First-principles data

Q: What does r²SCAN+rVV10 shifted to the HSE06 gap give for Cs6AlAs3 (#11)?
A: The theoretical onset energy in excess of the band gap Eg is 0.43 eV, the direct absorption onset at α = 10 μm⁻¹ is 2.04 eV, the linear absorption coefficient (direct transitions, 589 nm) is 15 per μm and the maximum theoretical PV efficiency for a 0.5-micrometer-thick absorber (direct absorption only) is 20.7 %.

Q: What does r2SCAN meta-GGA give for YNiIr2Si2 (#74)?
A: The volume is 15.1 Å3/atom.

Task: estimate the HSE06 hybrid DFT result for beta-CrO(OH) (#31).
Answer: theoretical energy band gap 4.35 eV
Measurements on CrO(OH) (phase not stated) find an optical gap of 3.0 eV (n-type inner layer of passive film on Cr, pH 8.5 buffer, photocurrent spectroscopy).

Q: What does HSE06 hybrid DFT give for Ba3Sr3Sb2As4 (P-62m)?
A: The theoretical minimum direct energy gap is 1.18 eV, the theoretical band gap with SOC is 0.55 eV and the theoretical lowest direct energy gap with spin–orbit effects is 1.15 eV.

Task: estimate the r²SCAN+rVV10 result for La6As3P2Te (#12).
Answer: L* (CIELAB colour) 63, CIELAB red-green coordinate a* 2, colour coordinate b* 0.00 and C* (CIELAB color) 2

Task: estimate the r2SCAN meta-GGA result for KHSO5·H2O (#15).
Answer: band gap Eg neglecting spin-orbit coupling (r2SCAN) 5.49 eV

Task: estimate the r2SCAN meta-GGA result for ScAu2Zn2 (P21/m).
Answer: ρλ figure of merit along the worst transport axis 28.7 ×10⁻¹⁶ Ω m²

Q: What does r2SCAN meta-GGA give for HfZrMnIr (#216)?
A: The unscreened plasma energy of the conduction electrons is 3.01 eV, the first (lowest) plasmon energy is 10.97 eV, the solar absorptance of an opaque sample is 46 %, the daylight transmission at 10 nm thickness is 16 % and the ⟨ε2^inter⟩ (800–2500 nm) is 27.

Task: estimate the r²SCAN+U result for Bi2Cu(SeO3)4 (#14).
Answer: 4p-projected electron count per Se site in the occupied bands 2.1, Se 4p-band center vs. VBM (occupied states) -4.78 eV, 2p-projected electron count per O site in the occupied bands 4.9 and O 2p-band center vs. VBM (occupied states) -2.77 eV

Q: What does r2SCAN meta-GGA give for Ce3Al (#221)?
A: The ωp is 2.81 eV, the root-mean-square Fermi velocity is 2.23 ×10⁵ m/s, the interconnect figure of merit ρλ is 18.3 ×10⁻¹⁶ Ω m² and the current spin polarization is -57 %.

Task: estimate the r²SCAN+rVV10 result for C6H6BrCuNO4 (#14).
Answer: volume 10.9 Å3/atom
In experiments on it, the volume is 11.38 Å³/atom (173 K, diffraction).

Task: estimate the r2SCAN meta-GGA result for W5Mo4 (#139).
Answer: N(EF) with SOC 0.41 per eV per atom

Task: estimate the r2SCAN meta-GGA result for SrRhPdAs2 (#119).
Answer: real part of the dielectric constant at a wavelength of 633 nm -3.0 and dielectric loss factor ε″ at 633 nm wavelength 11

Q: What does r2SCAN meta-GGA give for Ni12ZnSi3 (P4/mmm)?
A: The volume is 10.6 Å3/atom.

Q: What does r²SCAN+U give for Sr2FeZrO6 (#123)?
A: The width of the hyperbolic region is 0.03 eV and the ⟨ε2^inter⟩ (800–2500 nm) is 1.7.

Q: What does r²SCAN+rVV10 give for C17H26N2O9 (#1)?
A: The 2p-projected electron count per C site in the occupied bands is 2.6, the C 2p-band center vs. VBM (occupied states) is -5.33 eV, the 1s-projected electron count per H site in the occupied bands is 0.6, the H 1s-band center vs. VBM (occupied states) is -5.21 eV, the 2p-projected electron count per O site in the occupied bands is 4.5 and the O 2p-band center vs. VBM (occupied states) is -3.86 eV.

Q: What does r²SCAN+rVV10 give for Rb2HoGaI6 (#148)?
A: The effective mass of electrons is 0.61 m_e.

Q: What does r2SCAN meta-GGA give for Ti4VSe8 (C2/m)?
A: The DOS(EF) is 0.44 per eV per atom.

Task: estimate the HSE06 hybrid DFT result for CuMnV4O12 (C2).
Answer: theoretical minimum direct energy gap 1.88 eV

Q: What does r2SCAN meta-GGA give for Ca2Pt3ZnGa4 (#115)?
A: The ΔEf is -0.82 eV atom⁻¹.

Q: What does r2SCAN meta-GGA give for Ca2CuAs2 (#12)?
A: The NN Cu–As separation is 2.35 Å and the NN Ca–As separation is 2.97 Å.

Q: What does r²SCAN+rVV10 give for KHgSbS3 (#15)?
A: The Vzz at the K nucleus is 1.47 ×10²¹ V/m², the electric field gradient asymmetry η at the potassium nucleus is 0.50, the modulus of the potassium nuclear quadrupole coupling e²Qq/h is 2.15 MHz, the highest zero-field quadrupole resonance frequency of the K nuclei is 1.12 MHz, the Vzz at the Sb nucleus is -30.7 ×10²¹ V/m² and the electric field gradient asymmetry η at the antimony nucleus is 0.08.

Task: estimate the r2SCAN meta-GGA result for Fr3AgF4 (#71).
Answer: conduction-band effective mass along c 0.40 m_e, electron effective mass me* along the b direction 0.45 m_e and electron effective mass along the a axis 0.68 m_e

Task: estimate the r2SCAN meta-GGA result for ScFeRh2 (#225).
Answer: average QTAIM charge of Sc 1.59 e, average QTAIM charge of Fe 0.52 e and average QTAIM charge of Rh -1.05 e

Q: What does r2SCAN meta-GGA give for Sr2AgHg (#38)?
A: The N(EF) with SOC is 0.54 per eV per atom.

Q: What does HSE06 hybrid DFT give for CePaO4 (#141)?
A: The theoretical energy band gap is 1.41 eV.

Task: estimate the r²SCAN+rVV10 result for Ba2MnInS5 (#36).
Answer: Vzz at the Mn nucleus 9.17 ×10²¹ V/m², electric field gradient asymmetry η at the manganese nucleus 0.35, modulus of the manganese nuclear quadrupole coupling e²Qq/h 73.2 MHz, highest zero-field quadrupole resonance frequency of the Mn nuclei 21.4 MHz, Vzz at the In nucleus 6.16 ×10²¹ V/m² and electric field gradient asymmetry η at the indium nucleus 0.76

Q: What does r2SCAN meta-GGA give for Fe2CoInN (#123)?
A: The L* (CIELAB colour) is 73, the CIELAB red-green coordinate a* is 2, the colour coordinate b* is -2 and the C* (CIELAB color) is 3.

Q: What does r2SCAN meta-GGA give for K2SrP2O7 (#14)?
A: The effective mass of electrons is 0.52 m_e.

Q: What does r²SCAN+U+rVV10 give for Cs2SrMnBr6 (P-3m1)?
A: The electron mass m* in the basal (ab) plane is 8.6 m_e and the conduction-band effective mass along c is 5.1 m_e.

Task: estimate the r2SCAN meta-GGA result for Sr2ZrPd3Sb4 (P-4m2) (remark: metallic, and in good metals electrons carry most of the heat).
Answer: Pugh's ratio B/G 3.25, P-wave velocity VP 3.91 km/s, vt 1.83 km/s, average sound velocity 2.06 km/s, Debye temperature TD 210 K and κL,min 0.50 W m-1 K-1

Q: What does r2SCAN meta-GGA give for Y2Cu3ZnAl4 (#115)?
A: The ωp is 5.50 eV, the root-mean-square Fermi velocity is 7.02 ×10⁵ m/s, the interconnect figure of merit ρλ is 12.0 ×10⁻¹⁶ Ω m², the lowest Drude plasma frequency is 4.96 eV, the largest principal plasma frequency is 5.75 eV and the electrical resistivity times electron mean free path (ρ·λ) for transport along the best axis is 11.0 ×10⁻¹⁶ Ω m².